Computed values

PBEsol gives monoclinic magnesium niobate (C2/m, #12) a volume per atom of 12 Å3/atom. Experimentally, MgNb2O6 (Pbcn) has a volume of 11.31 Å³/atom (diffraction).
r2SCAN-L predicts that hexagonal GaCuHf (P-6m2, #187) has a N(E) within ~0.2 eV of EF of 0.279 states/eV per atom.
vdW-DF3-opt2 predicts that RhIr4Al5 (P4/mmm) has a N(E) within ~0.2 eV of EF of 0.227 states/eV per atom.
OFR2 predicts that Sc2PdAu3 (P4mm) has a N(E) within ~0.2 eV of EF of 0.458 states/eV per atom.